Calculated properties

InAlCdO4 (space group R3m)
functional: PBEsol
mass density: 6.148 g/cm^3
average nearest-neighbor distance: 1.997 Å
a-axis length: 3.321 Å
lattice parameter c: 27.00 Å
mean distance between the cadmium site and the 4 closest atoms: 2.155 Å

Bi2Te3 (space group R-3m)
functional: PBE+D3(BJ)
mass density: 7.904 g/cm^3
average nearest-neighbor distance: 3.104 Å
a-axis length: 4.387 Å
lattice parameter c: 30.28 Å
mean distance between the bismuth site and the 6 closest atoms: 3.155 Å
experiment: density 7.86 g/cm³ (tetradymite structure, from X-ray cell), a = 4.38, c = 30.45 Å (tetradymite, 298 K)

ScGa2Al3N6 (space group Cm)
functional: PBE
mass density: 4.157 g/cm^3
average nearest-neighbor distance: 1.924 Å
a-axis length: 16.83 Å
lattice parameter b: 3.220 Å
lattice parameter c: 5.152 Å
angle between the a and c axes of the conventional cell: 90.36 deg

vacancy-ordered double perovskite Rb2TeBr6 (space group Fm-3m)
functional: PBE
mass density: 3.781 g/cm^3
average nearest-neighbor distance: 3.003 Å
a-axis length: 11.10 Å
average first-shell bond length around the Br site: 2.740 Å
experiment: a = 10.713 Å (X-ray diffraction)